Task: estimate the GFN1-xTB (tight binding) result for GeBi₂Te₄ (R3̄m) (remark: without LO-TO splitting).
Answer: highest-frequency Γ mode without LO–TO splitting 182 cm^-1
As measured, it has a highest zone-centre phonon of 159.8 cm⁻¹ (single crystal, 4 K, Raman scattering).